Calculated properties

Compound, Space group, Theory, Remark, Result, observed
delafossite CoPdO2, R-3m, r2SCANh, -, a-axis length 2.820 Å; cell parameter along the c axis 17.678 Å, "a = 2.831, c = 17.746 Å (delafossite 3R, hexagonal setting, powder X-ray diffraction)"
huntite-type GdFe₃(BO₃)₄, -, DFT (LDA), -, a-axis length 9.467 Å; cell parameter along the c axis 7.424 Å, "a = 9.52, c = 7.544 Å (297 K, diffraction)"
V₂CAs MAX phase, -, BEEF-vdW, -, a-axis length 3.112 Å; cell parameter along the c axis 11.399 Å, "a = 3.11, c = 11.3 Å (MAX phase)"
C15 HoRh₂, -, PBE+D3, -, a-axis length 7.440 Å, a = 7.426 Å (C15 Cu2Mg type)
ferroelectric NaNO₂, -, SCAN, -, a-axis length 3.454 Å; cell length b 5.356 Å; cell parameter along the c axis 5.478 Å, "a = 3.642, b = 5.375, c = 5.653 Å (diffraction, on the paper's own axes)"
KLuW₂O₈, C2/c, vdW-DF3-opt2, -, a-axis length 10.635 Å; cell length b 10.260 Å; cell parameter along the c axis 7.476 Å; unit-cell angle β 130.77 degrees, "a = 10.576, b = 10.214, c = 7.487 Å (single crystal, single-crystal X-ray diffraction, on the paper's own axes)"
alpha-GeS, -, HSE06+D3, D3 may have made this false, a-axis length 10.632 Å; cell length b 3.616 Å; cell parameter along the c axis 4.417 Å, "a = 10.494, b = 3.642, c = 4.305 Å (orthorhombic layered, single crystal, 300 K, single-crystal XRD, on the paper's own axes)"
BaFeSi₄O₁₀, P4/ncc, optB88-vdW, -, a-axis length 7.563 Å; cell parameter along the c axis 16.228 Å, "a = 7.495, c = 16.05 Å (gillespite, X-ray diffraction)"
alpha-BeSO₄, -, revPBE+D3, -, a-axis length 4.440 Å; cell parameter along the c axis 6.986 Å, "a = 4.49, c = 6.9 Å (diffraction)"
defect chalcopyrite ZnGa₂S₄, -, B3LYP, -, a-axis length 5.431 Å; cell parameter along the c axis 10.593 Å, "a = 5.274, c = 10.44 Å (thiogallate)"
AlBr3, P21/c, BLYP, it relaxed far from the starting structure, a-axis length 11.247 Å; cell length b 12.544 Å; cell parameter along the c axis 17.357 Å; unit-cell angle β 95.57 degrees, -
α-Ti₂O₃, -, r2SCANh, -, a-axis length 5.157 Å; cell parameter along the c axis 13.546 Å, "a = 5.16, c = 13.57 Å"
Rb₄Ge(P₂S₆)₂, C2/c, r2SCANh, -, a-axis length 12.490 Å; cell length b 8.181 Å; cell parameter along the c axis 23.816 Å; unit-cell angle β 100.96 degrees, -
rock-salt ScN, Fm-3m, HSEsol, -, a-axis length 4.460 Å, a = 4.505 Å (NaCl type)
celestine (SrSO4), Pnma, r2SCAN+D3, -, a-axis length 8.325 Å; cell length b 5.318 Å; cell parameter along the c axis 6.851 Å, "a = 8.371, b = 5.355, c = 6.87 Å (diffraction, on the paper's own axes)"
cubic Na₂WO₄, -, r2SCAN0, -, a-axis length 9.051 Å, "a = 9.122 Å (cubic spinel, ceramic, 300 K, powder XRD)"
V₂AlC MAX phase, -, AM05, -, a-axis length 2.875 Å; cell parameter along the c axis 13.040 Å, "a = 2.91, c = 13.14 Å (powder, XRD)"
Ba₃NiTa₂O₉, P-3m1, HSEsol, -, a-axis length 5.700 Å; cell parameter along the c axis 7.015 Å, "a = 5.755, c = 7.075 Å (1:2 ordered hexagonal perovskite)"
orthorhombic LuFeO3, Pnma, B3LYP, -, a-axis length 5.583 Å; cell length b 7.669 Å; cell parameter along the c axis 5.253 Å, "a = 5.215, b = 5.554, c = 7.564 Å (orthorhombic perovskite, Pbnm setting, powder XRD, on the paper's own axes)"
ilmenite FeTiO₃, -, PBE0, -, a-axis length 5.077 Å; cell parameter along the c axis 14.126 Å, "a = 5.082, c = 14.027 Å (ilmenite)"
chalcopyrite CdSnAs2, I-42d, vdW-DF3-opt2, -, a-axis length 6.157 Å; cell parameter along the c axis 12.084 Å, "a = 6.092 Å (chalcopyrite, X-ray diffraction)"
hexagonal close-packed Zn, -, OFR2, -, a-axis length 2.579 Å; cell parameter along the c axis 4.935 Å, "a = 2.665, c = 4.947 Å (hcp, 298 K)"
KPb₂Cl₅, P2₁/c, r2SCAN+D3, it relaxed far from the starting structure, a-axis length 8.814 Å; cell length b 7.899 Å; cell parameter along the c axis 12.452 Å; unit-cell angle β 89.99 degrees, -
farringtonite (Mg₃(PO₄)₂), -, optB86b-vdW, -, a-axis length 5.110 Å; cell length b 8.253 Å; cell parameter along the c axis 8.877 Å; unit-cell angle β 121.19 degrees, "a = 10.215, b = 4.739, c = 5.907 Å (chopinite (Mg-sarcopside), Mg3(PO4)2-II, 298 K, P21/a setting, powder XRD, on the paper's own axes)"